DFT results

Crystal, Symmetry, Case, Functional, Remark, Result, expt.
Ba2ZrSnO6, "P4/mmm, #123", -, rigid-ion Morse (force field), -, elastic constant C44 89.49 GPa; Poisson's ratio (Hill average) 0.252; longitudinal speed of sound in a polycrystal 6.692 km/s; transverse speed of sound in a polycrystal 3.851 km/s; elastic Debye temperature 523.0 K, -
TaW2O8, "Amm2, #38", +1.6% uniaxial strain parallel to [010], PBE, -, calculated band gap 0.00 eV, -
Mg2ZnO3, P-3m1, -2.4% biaxial strain in the (0001) plane, r2SCAN, -, volume 9.1 Å³/atom, -
Pb3ICl5, -, two-dimensional (2D) nanosheet, PBEsol, -, lattice constant a 7.502 Å; mean distance to the nearest neighbour 2.923 Å; height between the outermost atoms 3.445 Å, -
Mn5Ga3, "P63/mcm, #193", -, PET-OMat-S (machine-learned potential), -, volume 14.0 Å³/atom, -
K2Ca2AsBi, "P4mm, #99", -, LAK, -, mean electron effective mass 0.21 m_e, -
Sn2CGe, "Pmm2, #25", at a pressure of 4.5 GPa, PBEsol, -, lattice constant a 3.192 Å; lattice constant b 4.267 Å; lattice constant c 5.872 Å; density 6.686 g/cm³; mean distance to the nearest neighbour 2.199 Å; shortest distance from C to its first shell of neighbours 1.959 Å, -
wurtzite indium arsenide, -, -, HSE06, -, calculated smallest direct gap 0.516 eV, "InAs (wurtzite, P63mc): band gap = 0.44 eV (nanostructure, 300 K, polarized photocurrent spectroscopy)"
indium germanate (In2Ge2O7), "Fd-3m, #227", "biaxial ε_∥ = +1.2%, (001) plane", r2SCAN, -, calculated smallest direct gap 1.840 eV, unstrained In2Ge2O7 (C2/m): band gap = 4.43 eV
spinel zinc gallate, "Fd-3m, #227", +3.6% axial strain along [111] at fixed cross-section, LDA, -, "energy relative to the unstrained cell 14.10 meV/atom; uniaxial stress, positive in tension 12.03 GPa", -
Pt2NiAg2Cu7, "Pmmm, #47", at a pressure of 8 GPa, PBEsol, -, volume 12.3 Å³/atom, -
KCdFeF6, Imma, -, r2SCAN, -, largest spin moment on one atom 4.260 μB, -
silver indium sulfide (AgInS2), "Pmn21, #31", -, r2SCAN, -, density of states within about 0.4 eV of the Fermi level 0.054 states/eV per atom; energy relative to the I-42d order 82.96 meV/atom, -
tungsten triselenide (WSe3), "P4/ncc, #130", "biaxial ε_∥ = -1%, (001) plane", optB88-vdW, -, mean electron effective mass 0.36 m_e, -
B27 titanium monosilicide, -, -, PBE, -, volume 14.9 Å³/atom, -
TiSi3O8, "Immm, #71", -, r2SCAN, -, calculated band gap 2.25 eV, -
ordered Sn0.5Ge0.5Se, -, "two-dimensional (2D) nanosheet, in-plane strain: +2.4%, biaxial", PW91, doubtful, ionization energy 5.08 eV, -
HfZr2NbO8, "P-4m2, #115", "biaxial ε_∥ = +1.5%, (110) plane", PET-OMat-S (machine-learned potential), -, "energy relative to the unstrained cell 5.201 meV/atom; mean in-plane stress, positive in tension 4.763 GPa", -
BaPbRu2O6, Imm2, -, SevenNet-0 (machine-learned potential), -, formation energy -1.36 eV/atom, -
MoSSe, "Cm, #8", "biaxial ε_∥ = -1.2%, (100) plane", PBE+D3(BJ), doubtful, mean electron effective mass 0.51 m_e, -
Sc2PBr, "P4/mmm, #123", -, rSCAN, -, density of states within about 0.2 eV of the Fermi level 1.147 states/eV per atom; mean Fermi velocity 2.738 10⁵ m/s, -
RbNb2O5, "Cmmm, #65", "biaxial ε_∥ = -2.25%, (001) plane", r2SCAN, -, "density of states within about 0.2 eV of the Fermi level 0.188 states/eV per atom; mean in-plane stress, positive in tension -11.46 GPa", -
tantalum phosphide (TaP), "Fm-3m, #225", -, PBEsol, -, density of states within about 0.2 eV of the Fermi level 0.667 states/eV per atom; mean Fermi velocity 7.351 10⁵ m/s, -
NbNiAl2, "I-4m2, #119", "biaxial ε_∥ = +3%, (001) plane", MACE-MPA-0 (machine-learned potential), -, "energy relative to the unstrained cell 18.10 meV/atom; mean in-plane stress, positive in tension 6.013 GPa", -
BaSrNiWO6, "F-43m, #216", +0.8% uniaxial strain parallel to [001], PBEsol+U, -, net magnetic moment 0.20 μB/atom, -
ordered Sr0.25Ca0.75Si2, "C222, #21", -3.6% uniaxial strain parallel to [010], r2SCAN+D4, -, density of states within about 0.4 eV of the Fermi level 0.279 states/eV per atom, -
t-hafnium oxide, -, "-3% biaxial strain parallel to (110), zero out-of-plane strain", HSE06@PBE, -, calculated band gap 6.32 eV, unstrained HfO2 (phase not stated): band gap = 5.8 eV (approximate)
Sb2O2ClBr, -, "sheet, +2.4% uniaxial strain in its plane, at right angles to a shortest lattice vector", LDA, -, mean electron effective mass 0.25 m_e, -
Co2NiGe6, "P-3m1, #164", -, vdW-DF-cx, doubtful, density of states within about 0.2 eV of the Fermi level 0.338 states/eV per atom, -
MoVS4, -, "two-dimensional (2D) nanosheet, +2% in-plane uniaxial strain perpendicular to the shortest lattice vector, other dimensions fixed", vdW-DF, -, work function 6.15 eV, -
MgCdZn8Se10, "P3m1, #156", -, r2SCAN, -, volume 23.7 Å³/atom, -
AuCu2Sn, P-6m2, -, PET-OMat-S (machine-learned potential), -, formation energy 0.05 eV/atom, -